Simulation summary

r²SCAN run on In₃SrNaP₄ (P4̄3m) finished: calculated lowest direct bandgap = 0.638 eV
PBEsol run on ZnAlInO₄ (R3m) finished: calculated lowest direct bandgap = 1.841 eV
HSE06 run on PbSi7C8 (P3m1) finished: calculated lowest direct bandgap = 1.653 eV
LDA run on AsSc₃SeTe₅, 2D slab finished: calculated lowest direct bandgap = 0.271 eV
HSE06@PBE run on ordered Mg₀.₅Zn₀.₅Se (P3m1), [112̄0] axis strained uniaxially by +0.75% finished: calculated lowest direct bandgap = 2.457 eV
PBEsol0 run on aluminum orthoniobate (P4̄m2) finished: calculated lowest direct bandgap = 4.338 eV
HSE06@PBE run on CaKCO₃F (P6̄m2) finished: calculated lowest direct bandgap = 6.234 eV
r²SCAN run on InCdScO₄ (R3m), 7.5 GPa finished: calculated lowest direct bandgap = 1.884 eV
GW (G0W0@PBE) run on YAH (yttrium monoaluminate), biaxial ε_∥ = +4.5%, (112̄0) plane finished: calculated lowest direct bandgap = 5.355 eV
HSE06@PBE run on MgAl2S4 (Pnma) finished: calculated lowest direct bandgap = 4.060 eV [measured: band gap 4.33 eV (single crystal, 13 K, optical absorption)]
HSE06@PBE run on GeSi₂ (Cm) finished: calculated lowest direct bandgap = 1.185 eV
revPBE run on PbFCl-type lanthanum sulfofluoride finished: calculated lowest direct bandgap = 1.461 eV [measured: optical gap 3.0 eV (tetragonal, PbFCl type, diffuse reflectance)]
HSEsol run on clinoenstatite (MgSiO3) (P21/c), +1.6% biaxial strain in the (010) plane, other dimensions held finished: calculated lowest direct bandgap = 6.451 eV [measured: unstrained MgSiO3 (enstatite, Pbca): band gap 8.8 eV (300 K, normal-incidence specular reflectance)]
PBEsol run on thallium calcium bromide (Pm3̄m) finished: calculated lowest direct bandgap = 3.615 eV
HSE06@PBE run on ordered Al₀.₇₅In₀.₂₅N (Cm), [010] axis strained uniaxially by +1.5% finished: calculated lowest direct bandgap = 3.547 eV
PBEsol run on ordered GeS₀.₅Se₀.₅ (Pmn2₁), 4.5 GPa finished: calculated lowest direct bandgap = 0.852 eV [measured: GeS0.5Se0.5 (alloy, Pnma) at ambient pressure: smallest direct gap 1.38 eV (polarised absorption and photoreflectance)]